Within r2SCAN+U, triclinic FeO$_{48}$Sc$_7$Sr$_{16}$W$_8$ (No. 2) is found to have a density of 6.43 g/cm³, an energy above competing phases of 2 meV/atom and a states at Fermi level of 0.07 per eV per atom.
The (311) surface of HfAl2 (Fd-3m) was studied in r2SCAN, where its surface energy equals 1.8 J/m².
Within r2SCAN, cubic N$_4$YZr$_3$ (No. 221) is found to have a surface energy of the lowest termination of the easiest face of 1.22 J/m² and a work function of the lowest termination of the easiest face of 1.60 eV.
Within HSEsol, Y7MnIn8Te16 (R-3m) is found to have a volume of 32 Å³ per atom.
Zn(C4H6N2)(HPO3) (P21/c) was studied in r2SCAN+rVV10, where its volume equals 10 Å³ per atom.
H in an interstitial position in tetragonal Ga$_2$MoO$_6$ (No. 136) was studied in r2SCAN, where its volume that one added H atom takes up equals 6.7 Å³ and its change of the cell's net moment with one H atom added equals 0.79 μB.
Within r2SCAN+rVV10, monoclinic CoNbTe$_2$ (No. 14) is found to have a density of 7.42 g/cm³, an energy above competing phases of 76 meV/atom, a cohesive energy of 4.57 eV/atom and a states at Fermi level of 0.47 per eV per atom.
The (21-31) surface of Ni4Ga3Si (R3) was studied in r2SCAN (remark: on the NiGa side of (21−31), next to Ni), where its barrier to splitting adsorbed H2 in r2SCAN equals 0.12 eV, its energy of H2's fragments side by side in r2SCAN equals -0.52 eV and its transition-state energy for splitting H2 in r2SCAN equals -0.36 eV.
monoclinic Br$_4$NbRbS (No. 5) was studied in HSE06+D3, where its volume equals 30 Å³ per atom.
In experiments on VPO4 (Cmcm), the volume is 10.65 Å³/atom (diffraction). CrVO4-type vanadium(III) phosphate (No. 63) was studied in HSE06, where its volume equals 11 Å³ per atom.
Within r2SCAN+rVV10, the (102) surface of CaPb23O24 (Amm2) is found to have a surface energy of 0.4 J/m².
rhombohedral MgN$_2$Ti (No. 166) was studied in r2SCAN, harmonic, where its lowest optical phonon at Γ (negative if imaginary) by r2SCAN equals -49 cm⁻¹, its highest phonon at Γ without the LO shift by r2SCAN equals 697 cm⁻¹, its lowest phonon among the waves that double the cell (negative if imaginary) by r2SCAN equals -99 cm⁻¹, its most imaginary phonon (negative, or 0 if there is none) by r2SCAN equals -99 cm⁻¹ and its top of the phonon spectrum by r2SCAN equals 722 cm⁻¹.
Within r2SCAN, cubic NTi$_4$ (No. 221) is found to have a volume of 14 Å³ per atom.
The (203) surface of monoclinic HfMo$_2$Nb$_6$ (No. 12) was studied in r2SCAN, where its surface energy equals 2.4 J/m².
Within r2SCAN+rVV10, the (10$\bar{1}$4) surface of 6R-calcium disilicide (No. 166) is found to have a work function of 4.0 eV.
Within r2SCAN+rVV10, tetragonal ordered ZnTe$_{0.8}$Se$_{0.2}$ (No. 82) is found to have a shear modulus of 26 GPa and a Young's modulus of 67 GPa.
Within r2SCAN+rVV10, α-zirconium sulphate is found to have a net magnetic moment of 0.0 μB per atom.
Within r2SCAN+rVV10, monoclinic Ca$_2$Ge$_3$O$_8$ (No. 12) is found to have a density of 4.72 g/cm³, an energy above competing phases of 22 meV/atom and a cohesive energy of 5.46 eV/atom.
Within r2SCAN, the (110) surface of orthorhombic Al$_2$Mg$_2$O$_5$ (No. 46) (remark: perhaps lowered by a distortion) is found to have a surface energy of 1.6 J/m².
monoclinic Al$_{16}$MgNi$_7$O$_{32}$ (No. 8) was studied in r2SCAN+U, where its formation energy equals -2.8 eV per atom.
Within r2SCAN, the (015) surface of orthorhombic GaMg$_6$Sn$_2$ (No. 71) is found to have a surface energy of 0.7 J/m².
AgHg2GaS4 (Pmn21) was studied in r2SCAN+rVV10, where its shear modulus equals 16 GPa and its Young's modulus equals 44 GPa.
trigonal CHf$_2$N$_4$ (No. 164) was studied in r2SCAN, where its shear modulus equals 32 GPa and its Young's modulus equals 89 GPa.
Experimentally, CaGa2P2 (P63/mmc) has a density of 3.853 g/cm³ (hexagonal, single crystal, 200 K, X-ray density). Within HSE06, CaGa2P2 (P63/mmc) is found to have a computed least direct gap of 1.55 eV, a density of 3.80 g/cm³ and an energy above competing phases of -32 meV/atom.
B1 Cu2 Ga1 Se4 (#82) was studied in HSE06+D3, where its net magnetic moment equals 0.0 μB per atom.
The (20$\bar{2}$1) surface of hexagonal CoRe$_3$ (No. 194) was studied in r2SCAN, where its surface energy equals 3.5 J/m².
N in an interstitial position in trigonal BaCoLa$_8$O$_{26}$Si$_6$ (No. 143) was studied in r2SCAN+U, where its change of the cell's net moment with one N atom added equals -1 μB.
The (2-10) surface of NbWO5 (P-1) was studied in r2SCAN+U, where its surface energy equals 1.1 J/m².
tetragonal Cu$_2$InSc$_2$ (No. 127) was studied in r2SCAN, where its shear modulus equals 47 GPa and its Young's modulus equals 120 GPa.
Experiment gives NbB (Cmcm) a volume of 11.39 Å³/atom (diffraction). Within r2SCAN, cubic NbB (niobium monoboride) (No. 225) is found to have a volume of 12 Å³ per atom.
tetragonal Ba$_3$F$_2$In$_2$O$_5$ (No. 139) was studied in r2SCAN+rVV10, where its volume equals 16 Å³ per atom.
Within r2SCAN, the (110) surface of tetragonal Nb$_2$Ta$_5$ (No. 139) is found to have a surface energy of 2.5 J/m².